{"compound": "monoclinic CdZn₃Te₄", "space_group": "No. 8", "system": "(001) in-plane biaxial strain of -2.25%", "method": "GLLB-SC", "conduction-band effective mass [m₀]": 0.11}
{"compound": "tetragonal Ni₆SbSe₂", "space_group": "No. 107", "method": "MACE-MPA-0 (machine-learned potential)", "remark": "without LO-TO splitting", "top zone-centre optical mode [1/cm]": 254}
{"compound": "L12 NbCo₃", "space_group": "No. 221", "method": "PBEsol", "calculated density [g/cm³]": 9.735, "mean nearest-neighbor separation [angstrom]": 2.534, "a [angstrom]": 3.583, "avg. NN distance at the Nb site (12 neighbors) [angstrom]": 2.534}
{"compound": "2H-zinc sulfide", "method": "WC", "hole effective mass mh* harmonically averaged over directions [m₀]": 0.436, "experiment": "hole mass 1.4 m_e (along c, top)"}
{"compound": "monoclinic Ir₃Rh", "space_group": "No. 12", "system": "+3.38% shear deformation between [100] and [010]", "method": "r2SCAN", "near-Fermi-level density of states (DOS, window half-width ≈ 0.2 eV) [states/eV per atom]": 0.929}
{"compound": "cubic CsPbBr3", "space_group": "Pm-3m", "system": "-2.4% uniaxial strain along [111], other dimensions held", "method": "SevenNet-l3i5 (machine-learned potential)", "ΔE vs. the undeformed cell [meV/atom]": 1.892, "axial stress under uniaxial loading (tensile positive) [GPa]": -0.589}
{"compound": "monoclinic Ag₃CuNi₂Sn₂", "space_group": "No. 6", "system": "uniaxially strained by +2% along [001]", "method": "LDA", "remark": "doubtful: the average over energy may be far from the value at the Fermi level itself, and can even change the other way", "near-Fermi-level density of states (DOS, window half-width ≈ 0.2 eV) [states/eV per atom]": 0.460}
{"compound": "phenacite-type germanium nitride", "system": "uniaxially strained by +0.8% along [0001]", "method": "PBE", "ΔE vs. the undeformed cell [meV/atom]": 0.837, "axial stress under uniaxial loading (tensile positive) [GPa]": 2.770}